Calculated properties

When GaP (P63mc) is measured, the band gap is 2.19 eV (nanostructure, film, 10 K, photoluminescence excitation).
Q: What does M06-SX give for wurtzite gallium phosphide (P6₃mc) ((101̄0) in-plane biaxial strain of -1.5%)?
A: The calculated smallest direct gap is 2.173 eV.

Task: estimate the WC result for Pt₅Sn₂ (P4/mmm) (remark: doubtful: it includes the strain energy of another functional's geometry).
Answer: energy of formation -0.30 eV per atom

Task: estimate the DFT-LDA result for Al₂In₂PAsSb₂ (Fmm2) (uniaxial ε_[100] = +2%, ε_⊥ = 0).
Answer: calculated smallest direct gap 0.193 eV

Task: estimate the HSE06 hybrid DFT result for BaZn₄La (F4̄3m).
Answer: volume 23.6 Å³ per atom

Task: estimate the r2SCAN+D3(BJ) result for indium monotelluride (InTe) (R3̄m) (remark: doubtful).
Answer: static permittivity 10.7

Q: What does HSE06 hybrid DFT give for Sr2MgCu (P4mm)?
A: The lowest optical phonon at the zone centre (negative if imaginary) is 54.58 cm⁻¹.

Task: estimate the HSE06 hybrid DFT result for Pb₄SSeTe₂ (P3m1).
Answer: energy of formation -0.39 eV per atom

Q: What does DFT (PBEsol) give for Nb₅Ni (Cmmm) (at p = 15 GPa) (remark: without LO-TO splitting)?
A: The top optical phonon is 285 cm⁻¹.

Measurements on ZrSiO4 (I41/amd) find a volume of 10.90 Å³/atom (diffraction).
Q: What does rigid-ion Morse (force field) give for ZrSiO4 (I-4m2)?
A: The volume is 24.4 Å³ per atom.

Q: What does r2SCAN meta-GGA give for PdRh₂Pt (I4̄m2)?
A: The resistivity at 300 K is 10.5 μΩ cm.

Q: What does HSE06 hybrid DFT give for Rb₂TeS₂ (Cmc2₁)?
A: The volume is 33.6 Å³ per atom.

Q: What does DFT (PBEsol) give for Cd₂Mn₂SeTe₃ (P3m1) (remark: not the ground state; doubtful: the gap is so narrow that the bands may be inverted)?
A: The hole mass (harmonic mean over directions) is 0.165 m_e.

Task: estimate the DFT (PBEsol) result for Cd₃SnS₂Se₂ (Cmmm).
Answer: bulk modulus 71 GPa

Task: estimate the rMS-RPBEl result for In₃Al₃NP₅ (P3m1) (+1% [11̄00] uniaxial strain).
Answer: volume 21.8 Å³ per atom

Task: estimate the r2SCAN meta-GGA result for EuCu₂Sn₂ (C2/m) (using the CaCu₂Sn₂ cell parameters).
Answer: lowest optical phonon at the zone centre (negative if imaginary) 83.56 cm⁻¹

Task: estimate the r2SCAN meta-GGA result for AuAlTe2 (I-42d) (on the lattice of AuGaTe2) (remark: without LO-TO splitting).
Answer: top optical phonon 310 cm⁻¹

Q: What does DFT-LDA give for ZrPd₅ (Cmmm)?
A: The density of states within about 0.2 eV of the Fermi level is 0.427 states/eV per atom.

Task: estimate the HSE06 hybrid DFT result for Sn₃Te (P4/mmm) (remark: doubtful).
Answer: density of states within about 0.2 eV of the Fermi level 0.363 states/eV per atom and mean Fermi velocity 8.593 10⁵ m/s

Q: What does DFT (PBEsol) give for tantalum phosphide (TaP) (I4₁md) ((001) in-plane biaxial strain of -1.6%)?
A: The volume is 15.3 Å³ per atom.

Task: estimate the r2SCAN meta-GGA result for RbAgTl₂BrCl₃ (Pm) (using the RbKTl₂BrCl₃ cell parameters) (remark: without LO-TO splitting).
Answer: top optical phonon 206 cm⁻¹

Task: estimate the r2SCAN+D4 result for SrHOBr (P3m1).
Answer: mean electronic relative permittivity 3.003, long-wavelength refractive index (mean over directions) 1.733 and birefringence (extraordinary less ordinary index) -0.042

Q: What does DFT-LDA give for AuSnSb (F-43m)?
A: The volume is 24.8 Å³ per atom.

Q: What does r2SCAN+D3(BJ) give for Sc₃AgGa₂ (P4/mmm)?
A: The density of states within about 0.2 eV of the Fermi level is 0.676 states/eV per atom.

Task: estimate the DFT (PBEsol) result for RhB₂ (Pmmn).
Answer: volume 9.0 Å³ per atom

Task: estimate the PBEsol+DMFT result for V₂CSe₂ (R3̄m).
Answer: largest lasting moment of a d shell in the paramagnet 0.101 μB, largest instantaneous moment of a d shell 1.768 μB and mass enhancement of the quasiparticles 1.182

Task: estimate the DFT (PBEsol) result for YInSe₂ (R3m).
Answer: elastic constant C33 82.91 GPa, elastic constant C44 20.06 GPa, Poisson's ratio (Hill average) 0.281, longitudinal speed of sound in a polycrystal 3.560 km/s, transverse speed of sound in a polycrystal 1.963 km/s and elastic Debye temperature 216.2 K

Task: estimate the GAM result for Sc₂Ag₃ (I4/mmm).
Answer: energy of formation -0.06 eV per atom

Q: What does PBE0 give for K₂SrMgBi₂ (P4̄m2)?
A: The elastic constant C33 is 31.14 GPa, the elastic constant C44 is 7.31 GPa, the Poisson's ratio (Hill average) is 0.268, the longitudinal speed of sound in a polycrystal is 2.740 km/s, the transverse speed of sound in a polycrystal is 1.542 km/s and the elastic Debye temperature is 150.0 K.

Q: What does PET-OMAD-S (machine-learned potential) give for Ta₃MoW₄ (P4/mmm)?
A: The shear modulus (Hill average) is 78.07 GPa, the Young's modulus (Hill average) is 211.6 GPa, the elastic constant C11 is 356.2 GPa, the elastic constant C12 is 191.0 GPa, the elastic constant C13 is 188.0 GPa and the elastic constant C33 is 349.6 GPa.

Task: estimate the DFT (PBEsol) result for lithium zinc bromide (Li₂ZnBr₄) (P4̄2m).
Answer: lowest optical phonon at the zone centre (negative if imaginary) 47.57 cm⁻¹, mean electronic relative permittivity 3.173, long-wavelength refractive index (mean over directions) 1.781 and birefringence (extraordinary less ordinary index) 0.004

Q: What does DFT-LDA give for Na₅Ga₂ (R3̄m)?
A: The volume is 23.5 Å³ per atom.

Q: What does PET-MAD-S 1.6 (machine-learned potential) give for Cd₃Hg₃Se₂Te₄ (Cm) (-1.2% [010] uniaxial strain)?
A: The volume is 33.1 Å³ per atom.